Simulation summary

We ran DFT-PBEsol on CdMg₃O₄ (space group Pm3̄m) (ε_biax = +2% in the (001) plane, all other strains zero) and found that its mean distance to the nearest neighbour is 2.198 Å, its shortest distance from O to its first shell of neighbours is 2.198 Å and its longest distance from O to its first shell of neighbours is 2.242 Å. We ran MACE-MPA-0 (machine-learned potential) on Sc₂AuAgO₄ (space group P6̄m2) and found that its volume is 14.3 Å³/atom. We ran rigid-ion Morse (force field) on MgCoTi2O6 (space group R3) (+3.6% uniaxial strain along [1-100]) and found that its energy relative to the unstrained cell is 9.790 meV/atom and its uniaxial stress, positive in tension is 7.994 GPa. We ran DFT-PBEsol on LiKS₂ (space group P6₃/mmc) and found that its computed band gap is 0.74 eV. When zinc-blende MgSe (space group F-43m) is calculated with DFT-r2SCAN, the volume is 26.2 Å³/atom. In the lab, Ru (P63/mmc) shows a volume of 13.57 Å³/atom (diffraction). When Ru (space group Im-3m) is calculated with DFT-PBE, the volume is 14.2 Å³/atom. As measured, unstrained ZrN (Fm-3m) has a volume of 11.99 Å³/atom (diffraction). We ran DFT (LDA) on ZrN (space group P6₃/mmc) ((0001) plane strained biaxially by +1.5%) and found that its volume is 11.8 Å³/atom. We ran DFT (LDA) on YPtBi (space group F-43m) and found that its volume is 24.1 Å³/atom. We ran DFT-PBE on V₂NbTaO₁₀ (space group Pm) and found that its formation energy is -2.51 eV/atom. When Zr6GaSn (space group P-6m2) is calculated with DFT-PBE, the computed band gap is 0.00 eV. When Ti7NbN8 (space group C2/m) is calculated with DFT-PBEsol, the density of states within about 0.4 eV of the Fermi level is 0.417 states/eV per atom, the shear modulus (Hill average) is 193.7 GPa and the Young's modulus (Hill average) is 479.4 GPa. We ran DFT (LDA) on NbZrHf₂O₈ (space group P4̄m2) ((001) plane strained biaxially by +1.2%) and found that its computed band gap is 0.00 eV. We ran GFN1-xTB (tight binding) on AlGa₂InP₄ (space group P4̄m2) and found that its volume is 22.9 Å³/atom. When Ag3Sb (space group Pmm2) (+2% biaxial strain in the (100) plane) is calculated with PW91 (remark: doubtful), the mean Fermi velocity is 8.180 10⁵ m/s. We ran vdW-DF-C09 on CoNiI4 (space group C2/m) (+2% biaxial strain in the (100) plane) and found that its computed band gap is 0.00 eV. In the lab, MgSiO3 (Pbca) shows a volume of 10.40 Å³/atom (diffraction). We ran SevenNet-l3i5+D3(BJ) (machine-learned potential) on high-temperature clinoenstatite (MgSiO₃) and found that its volume is 10.8 Å³/atom.